Simulation summary

B2 AuMg by DFT-PBEsol => average volume per atom 17.3 Å³/atom [experiment: volume = 17.48 Å³/atom (diffraction)]